Computed values

1. Ga6SbPS4 (C2/m): DFT-PBE density 4.972 g/cm³, mean distance to the nearest neighbour 2.548 Å, lattice constant a 12.78 Å, lattice constant b 3.709 Å, lattice constant c 10.78 Å, β of the conventional cell 113.9 °
2. Ca2Zn3Si (R-3m): DFT-PBE energy of formation -0.28 eV/atom
3. hcp Ru (P63/mmc): GFN1-xTB (tight binding) volume 14.1 Å³/atom; vs experiment: volume = 13.57 Å³/atom (diffraction)
4. NbWS4 (P-6m2), -1.6% biaxial strain in the (0001) plane: vdW-DF-C09 density of states within about 0.2 eV of the Fermi level 0.418 states/eV per atom, energy relative to the unstrained cell 8.230 meV/atom, mean in-plane stress, positive in tension -4.772 GPa
5. Al4PAs3 (Pmm2), under biaxial strain of +2% in the (001) plane: LAK volume 23.3 Å³/atom
6. SnGeTe2 (R-3m), +2% biaxial strain in the (11-20) plane, other dimensions held: MACE-MPA-0 (machine-learned potential) energy relative to the unstrained cell 7.248 meV/atom, mean in-plane stress, positive in tension 1.876 GPa
7. Zn4Se2STe (Pm), (010) in-plane biaxial strain of +1.5%, no out-of-plane cell relaxation: PBE+D4 mean electron mass 0.10 m_e
8. GeBr4 (P21/c): r2SCAN+D3(BJ) mean electron mass 1.01 m_e
9. HfCo3B2 (P6/mmm): MACE-MPA-0 (machine-learned potential) energy of formation -0.60 eV/atom
10. Y4MnIn (F-43m): DFT-PBE energy of formation -0.15 eV/atom
11. spinel FeIn2S4: DFT-PBEsol volume 20.7 Å³/atom
12. Ni2GeO4 (Fd-3m), spins alternating (001) planes: DFT-PBEsol largest spin moment on one atom 1.535 μB, energy relative to the ferromagnetic start 21.13 meV per Ni atom; vs experiment: Ni2GeO4 (spinel, Fd-3m): ordered moment = 2.2 μB (for Ni, neutron diffraction)
13. In2TeSe (R3m): PET-OMat-S+D3(BJ) (machine-learned potential) elastic constant C44 11.21 GPa, Poisson's ratio (Hill average) 0.265
14. MoSeTe, 2D slab: HSE06@PBE electron affinity 3.50 eV
15. MgZn4S4Se (R3m), +1.5% [0001] uniaxial strain: DFT-PBE lattice constant a 3.901 Å, lattice constant c 49.11 Å, density 3.796 g/cm³, mean distance to the nearest neighbour 2.401 Å, shortest distance from Mg to its first shell of neighbours 2.489 Å, longest distance from Mg to its first shell of neighbours 2.506 Å
16. NbWSe4 (P-6m2): vdW-DF energy of formation -0.68 eV/atom
17. BaSrTi2O6 (P4/mmm), under biaxial strain of +1.5% in the (001) plane: rigid-ion Morse (force field) energy relative to the unstrained cell 3.827 meV/atom, mean in-plane stress, positive in tension 3.221 GPa
18. YScTa2O8 (C2), (001) in-plane biaxial strain of +1.5%, no out-of-plane cell relaxation: MACE-MPA-0 (machine-learned potential) energy relative to the unstrained cell 5.355 meV/atom, mean in-plane stress, positive in tension 4.544 GPa
19. Ga2HfZrP4F2 (Imm2), at 6 GPa: DFT-PBEsol longest distance from F to its first shell of neighbours 2.165 Å, change in volume -6.261 %
20. gamma-CuBr (F-43m): hybrid DFT (HSE06) calculated band gap 2.13 eV; vs experiment: band gap = 3.08 eV
21. SrY (Cmmm): DFT-PBEsol energy of formation 0.25 eV/atom
22. HfSeTe, 2D slab: rSCAN electron affinity 4.81 eV
23. HfZr3O8 (P-42m), -3% biaxial strain in the (110) plane: r2SCAN+D3(BJ) (remark: without LO-TO splitting) top optical phonon 742 cm-1
24. LiPdGa2 (Fm-3m), under biaxial strain of +1.6% in the (001) plane: AM05 (remark: without LO-TO splitting) top optical phonon 389 cm-1
25. W2MoReS8 (Imm2), -2.4% [100] uniaxial strain: PBE+D3(BJ) lattice constant a 3.063 Å, lattice constant b 24.33 Å, lattice constant c 5.487 Å, density 7.360 g/cm³, mean distance to the nearest neighbour 2.390 Å, shortest distance from W to its first shell of neighbours 2.393 Å
26. Pb2ZrTiO6 (Pmm2): DFT-PBEsol (remark: doubtful) hole mass (harmonic mean over directions) 0.511 m_e
27. SiGe (Ama2), +1.6% uniaxial strain along [100]: DFT (LDA) calculated band gap 0.22 eV; vs experiment: Si0.5Ge0.5 (alloy, amorphous): optical gap = 1.45 eV (film, hydrogenated a-Si,Ge:H, about 50 at.% Ge, glow discharge, Tauc plot)
28. In2Ga2Sb3P (R3m), +4.5% uniaxial deformation along [11-20], cell otherwise fixed: PET-OMAD-S (machine-learned potential) energy relative to the unstrained cell 14.51 meV/atom, uniaxial stress, positive in tension 3.402 GPa
29. Nb2TiVO8 (Cmm2): HSEsol largest spin moment on one atom 1.515 μB
30. Cd5ZnSSe5 (Pm), +3.6% [010] uniaxial strain: RPBE energy relative to the unstrained cell 4.609 meV/atom, uniaxial stress, positive in tension 1.401 GPa
31. GaAlB2N4 (Amm2): DFT (r2SCAN) calculated smallest direct gap 3.709 eV
32. HfZnO3 (R32), +0.75% uniaxial strain along [0001]: DFT-PBEsol volume 11.6 Å³/atom